Calculations on LaPdP (P-6m2, #187) with TPSS yield an electronic density of states near the Fermi level (within about 0.2 eV) of 0.318 states/eV per atom and a Fermi-surface average of vF of 3.475 10⁵ m/s. With PBEsol+D3(BJ), we obtain for CsRb₂P (Fm-3m, #225) an incompressibility of 20 GPa. With PET-MAD-S 1.6 (machine-learned potential), we obtain for BaSrAuBi (F-43m, #216) a mean atomic volume of 34.2 Å^3/atom. Calculations on Ba₂Mn₄Pb₃Ge (Amm2, #38) with MACE-MPA-0 (machine-learned potential) (remark: not the ground state) yield a Debye temperature from elastic constants of 183.1 K. With PET-OMat-S (machine-learned potential), we obtain for Pt₃Au₆ZnHg₂ (Cmm2, #35) ((100)-plane biaxial strain: +1%) a frequency of the lowest Γ-point optical mode (negative values denote imaginary frequencies) of 36.23 cm-1. Calculations on TiTa₂C₂ (Immm, #71) (in the unit cell of HfTa₂C₂) with r²SCAN yield an average nearest-neighbor distance of 2.197 Å and a ⟨dNN⟩ (Ti site, 4-fold coordination) of 2.268 Å. Calculations on CuZnIn (F-43m, #216) with SCAN yield a mean atomic volume of 17.6 Å^3/atom. Calculations on Cd3Hg2S5 (R3m) (-3% uniaxial strain along [0001]) with CAM-B3LYP yield a mean atomic volume of 25.5 Å^3/atom. With RPA@r2SCAN, we obtain for SrHN (I4mm) a formation enthalpy of -0.73 eV atom⁻¹. Calculations on Au₂MnZrSe₄ (Fmm2, #42) with optPBE-vdW yield a net magnetization of 0.00 μ_B/atom. With r²SCAN, we obtain for ordered Cd₀.₄Zn₀.₆S₀.₈Se₀.₂ (Imm2, #44) a CBM effective mass of 0.16 m_e. Calculations on sodium bismuth titanate (P4mm, #99) with PBE0 yield a calculated lowest direct bandgap of 5.068 eV. Experiment gives Bi0.5Na0.5TiO3 (rhombohedral perovskite, R3c) a band gap of 3.07 eV (powder, UV-vis absorption).